{"compound": "MoRe3B4", "space_group": "P3m1", "method": "DFT-r2SCAN", "bulk elastic modulus [GPa]": 316}
{"compound": "As4FeMn5", "space_group": "C2/m", "method": "DFT-r2SCAN", "total magnetic moment per atom [Bohr magnetons per atom]": 0.00}
{"compound": "HgMgTe2", "space_group": "R3m", "method": "phonons at Γ and the response to a field (r²SCAN+rVV10)", "static permittivity entered in the AMSET transport calculation": 13.3, "effective polar optical phonon energy [meV]": 15}
{"compound": "Na2NiO4Pb", "space_group": "P2/c", "method": "r²SCAN+U", "bulk elastic modulus [GPa]": 105}
{"compound": "SnSb", "space_group": "P63/mmc", "method": "r²SCAN+rVV10", "volume [Å³/atom]": 35.1, "measured": "SnSb (Fm-3m): volume = 28.79 Å³/atom (diffraction)"}
{"compound": "Ag2CuS4Ta(001) slab", "space_group": "P-42m", "method": "DFT-r2SCAN", "E_surf [J/m²]": 0.43}
{"compound": "BiSb3Zn2", "space_group": "P4_1", "method": "DFT-HSE06", "calculated bandgap [eV]": 1.23}
{"compound": "Ta3W4GeSi13", "space_group": "I4mm", "method": "r²SCAN+rVV10", "ΔEf [eV per atom]": -0.34}
{"compound": "N3Tb4Y", "space_group": "R-3m", "method": "DFT-r2SCAN", "crystal density [g/cm³]": 8.13, "formation energy with respect to competing phases [meV atom⁻¹]": 40, "density of states at the Fermi energy [per eV per atom]": 0.42}
{"compound": "V2SiAs", "space_group": "P-6m2", "method": "DFT-r2SCAN", "bulk elastic modulus [GPa]": 112}
{"compound": "NbS4Tc", "space_group": "Pmma", "method": "HSE06+D3", "calculated bandgap [eV]": 0.73}
{"compound": "Cd2ZnBe7Te10", "space_group": "C2", "method": "DFT-HSE06", "calculated bandgap [eV]": 2.78}
{"compound": "monoclinic sodium azide", "method": "r²SCAN+rVV10", "ΔEf [eV per atom]": -0.17, "measured": "NaN3 (R-3m): formation enthalpy = 21.25 kJ/mol (298 K)"}
{"compound": "thorium silicate", "space_group": "P2_1/c", "method": "DFT-r2SCAN", "total magnetic moment per atom [Bohr magnetons per atom]": 0.00}
{"compound": "VOF3", "space_group": "P-421m", "method": "DFT-r2SCAN", "ε_elec from r2SCAN": 2.61}
{"compound": "TiSnO3", "space_group": "R-3", "system": "gap: HSE06, wavelength: 193, period: 100, width: 30, height: 150", "method": "Meep, on r²SCAN with the gap of HSE06", "wire-grid polarizer extinction ratio at 193 nm [dB]": 28.9, "wire-grid transmittance T at λ = 193 nm [%]": 28}
{"compound": "GeRh2", "space_group": "Fm-3m", "method": "DFT-PBEsol", "crystal density [g/cm³]": 10.10, "formation energy with respect to competing phases [meV atom⁻¹]": 135, "density of states at the Fermi energy [per eV per atom]": 0.72, "measured": "GeRh2 (Pnma): density = 11.2 g/cm³ (theoretical)"}
{"compound": "barium nickelate", "space_group": "P6_3cm", "method": "r²SCAN+U", "ΔEf [eV per atom]": -1.88}
{"compound": "CdMg15Te32", "space_group": "R-3", "method": "r²SCAN, on the structure from HSEsol, of the electrons alone, at long wavelengths", "index of refraction computed with r²SCAN": 2.989, "birefringence Δn (r2SCAN)": 0.035}
{"compound": "BaBiHMg(001) slab", "space_group": "P4/nmm", "method": "DFT-r2SCAN", "E_surf [J/m²]": 0.65}
{"compound": "H3Mg2NO6", "space_group": "P2_1", "method": "r²SCAN+rVV10", "bulk elastic modulus [GPa]": 43}
{"compound": "AsGaGe2Si2", "space_group": "P2_12_12_1", "method": "r²SCANh", "remark": "without LO-TO splitting", "highest phonon wavenumber at q = 0 (without LO–TO splitting) [cm^-1]": 414}
{"compound": "Cu3GaTe4", "space_group": "I-42m", "method": "r²SCAN+rVV10", "crystal density [g/cm³]": 6.24, "formation energy with respect to competing phases [meV atom⁻¹]": 5, "atomization energy per atom [eV per atom]": 3.37, "density of states at the Fermi energy [per eV per atom]": 0.61}
{"compound": "TbB2C2", "space_group": "P4/mbm", "method": "DFT-r2SCAN", "remark": "4f levels left out", "calculated bandgap [eV]": 0.00}